## WB (P-6m2)
PBEsol results
remark: without LO-TO splitting
highest optical phonon frequency at Γ: 627 1/cm

## cubic boron nitride, -4.5% biaxial strain in the (001) plane
PBE results
remark: without LO-TO splitting
highest optical phonon frequency at Γ: 1151 1/cm
experiment: unstrained BN (zinc blende (cubic), F-43m): highest zone-centre phonon = 1056 cm⁻¹ (Raman scattering)

## alpha-titanium (P6₃/mmc), +1.6% biaxial strain in the (0001) plane
WC results
remark: without LO-TO splitting
highest optical phonon frequency at Γ: 207 1/cm

## WC-type zirconium monotelluride
PBEsol results
remark: without LO-TO splitting
highest optical phonon frequency at Γ: 211 1/cm

## dyscrasite (Ag₃Sb) (Pmm2)
PBEsol results
remark: without LO-TO splitting
highest optical phonon frequency at Γ: 155 1/cm

## B19 MoIr (Pmma)
PET-OMAD-S (machine-learned potential) results
remark: without LO-TO splitting
highest optical phonon frequency at Γ: 233 1/cm

## TaRuCo₂ (P4/mmm)
r2SCAN results
remark: without LO-TO splitting
highest optical phonon frequency at Γ: 241 1/cm

## Hf₂CuAl (P4/mmm)
PBE results
remark: without LO-TO splitting
highest optical phonon frequency at Γ: 288 1/cm

## HgAl₂S₄ (I-4)
PBEsol results
remark: without LO-TO splitting
highest optical phonon frequency at Γ: 450 1/cm

## zircon lutetium orthovanadate
PBEsol results
remark: without LO-TO splitting
highest optical phonon frequency at Γ: 906 1/cm
experiment: highest zone-centre phonon = 900 cm⁻¹ (single crystal, polarized micro-Raman spectroscopy)

## NaNCO (R3m), -1.5% biaxial strain in the (0001) plane
PBEsol results
remark: without LO-TO splitting
highest optical phonon frequency at Γ: 2276 1/cm

## Ga4SbAs3 (P-43m)
PET-OMAD-S (machine-learned potential) results
remark: without LO-TO splitting
highest optical phonon frequency at Γ: 245 1/cm

## RbBiS₂ (R-3m)
PBEsol results
remark: without LO-TO splitting
highest optical phonon frequency at Γ: 250 1/cm

## AlB2-type yttrium diboride, +1.5% biaxial strain in the (10-10) plane, other dimensions held
r2SCAN results
remark: without LO-TO splitting
highest optical phonon frequency at Γ: 605 1/cm

## CuAu-I ordered InGaAs2 (P-4m2)
PBEsol results
remark: without LO-TO splitting
highest optical phonon frequency at Γ: 239 1/cm

## CsCl-type osmium monosilicide
PBEsol results
remark: without LO-TO splitting
highest optical phonon frequency at Γ: 243 1/cm

## TaNbN2 (P-6m2)
PET-OMat-S (machine-learned potential) results
remark: without LO-TO splitting
highest optical phonon frequency at Γ: 624 1/cm

## HfVNbN₃ (I4mm)
PET-MAD-S 1.6 (machine-learned potential) results
remark: without LO-TO splitting
highest optical phonon frequency at Γ: 641 1/cm

## MgTiSe₃ (R-3)
PBEsol results
remark: without LO-TO splitting
highest optical phonon frequency at Γ: 300 1/cm

## AlGa₂P₂As (I-4m2)
PET-OMAD-S (machine-learned potential) results
remark: without LO-TO splitting
highest optical phonon frequency at Γ: 427 1/cm

## LuIn₃ (Pm-3m)
PBEsol results
remark: without LO-TO splitting
highest optical phonon frequency at Γ: 144 1/cm

## zinc-blende gallium antimonide (F-43m), -2% biaxial strain in the (001) plane
PBEsol results
remark: without LO-TO splitting
highest optical phonon frequency at Γ: 227 1/cm
experiment: GaSb (F-43m): highest zone-centre phonon = 226 cm⁻¹ (by Raman scattering, on a bulk sample)

## zirconium nitride (Fm-3m), on the lattice of TiN
SevenNet-l3i5 (machine-learned potential) results
remark: without LO-TO splitting
highest optical phonon frequency at Γ: 696 1/cm

## In₂AlP₃ (I-4m2)
PBEsol results
remark: without LO-TO splitting
highest optical phonon frequency at Γ: 405 1/cm

## L10 NiZn
PBEsol results
remark: without LO-TO splitting
highest optical phonon frequency at Γ: 267 1/cm

## alpha-magnesium
PBEsol results
remark: without LO-TO splitting
highest optical phonon frequency at Γ: 251 1/cm
experiment: highest zone-centre phonon = 7.23 THz, or 241 cm⁻¹ (hcp, 290 K, Γ3+ mode, from force-constant fit to measured phonon data)

## CdAs2 (I4122), at 1.5 GPa
PBEsol results
remark: without LO-TO splitting
highest optical phonon frequency at Γ: 258 1/cm

## TiRu₂Cu (P4/mmm)
PET-OMat-S (machine-learned potential) results
remark: without LO-TO splitting
highest optical phonon frequency at Γ: 265 1/cm

## delta-titanium nitride, -3.6% uniaxial strain along [110]
r2SCAN results
remark: without LO-TO splitting
highest optical phonon frequency at Γ: 565 1/cm

## defect chalcopyrite ZnGa2Se4 (I-4)
PET-OMAD-S (machine-learned potential) results
remark: without LO-TO splitting
highest optical phonon frequency at Γ: 253 1/cm
experiment: highest zone-centre phonon = 259 cm⁻¹ (room-temperature Raman)

## germanium-II
PBEsol results
remark: without LO-TO splitting
highest optical phonon frequency at Γ: 174 1/cm
experiment: Ge (diamond type, Fd-3m): highest zone-centre phonon = 301 cm⁻¹ (Raman scattering)

## hexagonal vanadium diboride
PET-OMAD-S (machine-learned potential) results
remark: without LO-TO splitting
highest optical phonon frequency at Γ: 930 1/cm